First-principles data

PBEsol run on Ga3NAs2 [P3m1, #156] finished: electronic density of states near the Fermi level (within about 0.2 eV) = 0.100 states/eV per atom
PBEsol run on ordered PdGe0.5Si0.5 [Pmn21, #31] finished: mean atomic volume = 15.2 Å^3/atom
LDA run on BC8 germanium, pressure: 4 GPa (remark: without LO-TO splitting) finished: highest Γ-point phonon frequency = 282 cm^-1 [measured: Ge (Fd-3m): highest zone-centre phonon = 300 cm⁻¹ (at room temperature, by Raman spectroscopy, on intrinsic Ge)]
SCAN run on rock salt scandium mononitride, ε_[110] = -2.4%, uniaxial finished: energy relative to the unstrained structure = 9.929 meV/atom, uniaxial stress (+ tensile, − compressive) = -11.06 GPa
SevenNet-0 (machine-learned potential) run on Al8Co4Ti [I4/mmm, #139] finished: arithmetic mean of the Voigt and Reuss shear moduli = 51.71 GPa, Young's modulus (Voigt–Reuss–Hill average) = 137.2 GPa, C11 = 237.1 GPa, C12 = 99.70 GPa, C13 = 79.91 GPa, C33 = 200.4 GPa
PBE run on Ni3Co3Fe2 [Pmmm, #47], (001) plane strained biaxially by +3% finished: net spin moment = 1.48 μB/atom
LDA run on InSbTe3 [Immm] finished: mean atomic volume = 30.0 Å^3/atom
PBEsol run on SrCeH6 [R-3m] finished: mean atomic volume = 9.9 Å^3/atom